DFT results

Q: What does r²SCAN+U give for NbCuO<sub>3</sub>F (P-1)?
A: The calculated minimum direct band gap is 2.62 eV and the calculated band gap with SOC is 2.54 eV.

Q: What does r2SCAN give for rock-salt calcium monotelluride (NSP calculation)?
A: The calculated minimum direct band gap is 3.06 eV.

Q: What does HSE06 give for rock-salt cadmium(II) sulfide (Fm-3m)?
A: The calculated minimum direct band gap is 2.77 eV, the crystal density is 5.92 g/cm3 and the signed distance to the hull of all other phases (positive above) is 136 meV/atom.
In the lab, CdS (P63mc) shows a density of 4.8 g/cm³ (Ag-activated scintillator). In the lab, CdS (hexagonal, P63mc) shows a band gap of 2.42 eV.

Q: What does HSE06 give for the magnesium cadmium zinc selenide Mg<sub>2</sub>CdZnSe<sub>4</sub> (I-4)?
A: The calculated minimum direct band gap is 2.74 eV.

Task: estimate the HSE06 result for ZrGeTe<sub>4</sub> (Cmc2<sub>1</sub>).
Answer: calculated minimum direct band gap 0.77 eV

Q: What does HSE06 give for the magnesium mercury selenide MgHg<sub>4</sub>Se<sub>5</sub> (I-4)?
A: The calculated minimum direct band gap is 0.58 eV.

Q: What does r²SCANh give for BaSc<sub>2</sub>Te<sub>4</sub>O<sub>12</sub> (P-1)?
A: The calculated minimum direct band gap is 4.81 eV, the crystal density is 4.81 g/cm3 and the signed distance to the hull of all other phases (positive above) is 5 meV/atom.

Task: estimate the HSE06 result for β-germanium(IV) selenide.
Answer: calculated minimum direct band gap 2.44 eV and calculated band gap with SOC 2.38 eV
In the lab, GeSe2 (P21/c) shows a band gap of 2.5 eV (crystalline).

Q: What does HSE06 give for K2Mg(CO3)2 (R-3m)?
A: The calculated minimum direct band gap is 6.09 eV.

Q: What does HSE06 give for olivine-type SnMg<sub>2</sub>S<sub>4</sub>?
A: The calculated minimum direct band gap is 3.24 eV.
When it is measured, the band gap is 2.05 eV (orthorhombic, approximate).

Task: estimate the HSE06 result for half-Heusler BiNiSc (F-43m).
Answer: calculated minimum direct band gap 1.33 eV

Q: What does r2SCAN give for the manganese aluminum silicide MnAl<sub>2</sub>Si (P2<sub>1</sub>/c)?
A: The calculated minimum direct band gap is 0.65 eV.

Task: estimate the HSE06 result for the silver cadmium gallium oxide AgCd<sub>2</sub>GaO<sub>4</sub> (I-42m).
Answer: calculated minimum direct band gap 1.26 eV, calculated band gap with SOC 1.09 eV, crystal density 6.47 g/cm3 and signed distance to the hull of all other phases (positive above) 28 meV/atom

Q: What does HSE06 give for Ga<sub>5</sub>GeAs<sub>3</sub>Te (P1)?
A: The calculated minimum direct band gap is 1.26 eV.

Q: What does HSE06 give for VBaTeO<sub>6</sub> (P-31c)?
A: The calculated minimum direct band gap is 3.20 eV and the calculated band gap with SOC is 3.17 eV.

Q: What does HSE06 give for SnZn<sub>2</sub>GeN<sub>4</sub> (I-4)?
A: The calculated minimum direct band gap is 2.03 eV and the calculated band gap with SOC is 2.03 eV.

Q: What does r²SCANh give for chalcopyrite magnesium germanium diarsenide?
A: The calculated minimum direct band gap is 1.71 eV, the crystal density is 4.18 g/cm3 and the signed distance to the hull of all other phases (positive above) is 5 meV/atom.

Task: estimate the HSE06 result for SnHfSi<sub>4</sub>O<sub>12</sub> (C2/c).
Answer: calculated minimum direct band gap 5.79 eV

Q: What does HSE06 give for the sodium neodymium oxide NaNdO<sub>2</sub> (I4<sub>1</sub>/amd) (remark: 4f levels left out)?
A: The calculated minimum direct band gap is 4.99 eV and the calculated band gap with SOC is 4.89 eV.

Task: estimate the HSE06 result for beta-plumbous oxide.
Answer: calculated minimum direct band gap 3.16 eV
When PbO (P4/nmm) is measured, the smallest direct gap is 2.84 eV (300 K, optical absorption).

Task: estimate the HSE06 result for the zirconium tin oxide ZrSnO<sub>4</sub> (Cmmm).
Answer: calculated minimum direct band gap 3.96 eV, crystal density 6.10 g/cm3 and signed distance to the hull of all other phases (positive above) 35 meV/atom

Q: What does HSE06 give for the holmium bismuth oxide HoBiO<sub>3</sub> (R3c) (remark: 4f levels left out)?
A: The calculated minimum direct band gap is 4.51 eV and the calculated band gap with SOC is 3.90 eV.

Q: What does HSE06+D3 give for Pb2Bi2Se4S (P-3m1)?
A: The calculated minimum direct band gap is 0.71 eV, the crystal density is 8.07 g/cm3 and the signed distance to the hull of all other phases (positive above) is 8 meV/atom.

Q: What does HSE06 give for GeTeS (P2<sub>1</sub>/c)?
A: The calculated minimum direct band gap is 2.07 eV.

Task: estimate the HSE06 result for the silver zinc indium selenide AgZnInSe<sub>3</sub> (I-42d).
Answer: calculated minimum direct band gap 1.25 eV, crystal density 5.50 g/cm3 and signed distance to the hull of all other phases (positive above) 16 meV/atom

Q: What does r²SCAN+U give for the gallium chromium oxide GaCrO<sub>3</sub> (C2/c)?
A: The calculated minimum direct band gap is 2.66 eV.

Task: estimate the HSE06 result for the cadmium beryllium telluride Cd<sub>3</sub>BeTe<sub>4</sub> (I-42m).
Answer: calculated minimum direct band gap 1.99 eV, calculated band gap with SOC 1.69 eV, crystal density 5.64 g/cm3 and signed distance to the hull of all other phases (positive above) 23 meV/atom

Task: estimate the HSE06+D3 result for silicon(IV) selenide (P2<sub>1</sub>/c).
Answer: calculated minimum direct band gap 3.18 eV, crystal density 4.04 g/cm3 and signed distance to the hull of all other phases (positive above) 6 meV/atom
As measured, SiSe2 (Ibam) has a density of 3.65 g/cm³.

Task: estimate the HSE06 result for the magnesium mercury sulfide Mg<sub>2</sub>HgS<sub>3</sub> (Cmc2<sub>1</sub>).
Answer: calculated minimum direct band gap 3.02 eV

Task: estimate the HSE06 result for the zinc gallium aluminum sulfide ZnGaAlS<sub>4</sub> (I-4).
Answer: calculated minimum direct band gap 4.13 eV

Q: What does HSE06 give for AlCdSbTe (R3m)?
A: The calculated minimum direct band gap is 1.68 eV and the calculated band gap with SOC is 1.42 eV.

Task: estimate the r²SCAN0 result for strontium aluminum tantalate (P4/mmm).
Answer: calculated minimum direct band gap 4.18 eV, calculated band gap with SOC 3.57 eV, crystal density 6.72 g/cm3 and signed distance to the hull of all other phases (positive above) 61 meV/atom